At the PET-MAD-S 1.6 (machine-learned potential) level, Ac₄AsBr₂H₄P (space group #12) shows an atomic volume of 23 Å^3/atom. According to r²SCAN+D3(BJ)-ATM, Hf₂SSe₅Ti (space group #8) (at a pressure of 6 GPa) has an atomic volume of 21 Å^3/atom. According to PBEsol, Ba₄I₄SSe₃ (space group #5) has an atomic volume of 37 Å^3/atom. According to r2SCAN, BaGa₂In₂Mg₄Sr (space group #38) has an atomic volume of 27 Å^3/atom. According to HISS, Al₃B₄NP₆ (space group #160) has an atomic volume of 14 Å^3/atom. At the HSE06 level, AgAlScZn (space group #216) shows an atomic volume of 17 Å^3/atom. At the HSE06 level, ScCoNi2B2 (space group Cccm) shows an atomic volume of 10 Å^3/atom. Measurements on unstrained ZnTe (F-43m) find a volume of 28.22 Å³/atom (diffraction). At the LDA level, ZnTe (space group P6422) (+0.75% uniaxial strain along [0001]) shows an atomic volume of 25 Å^3/atom.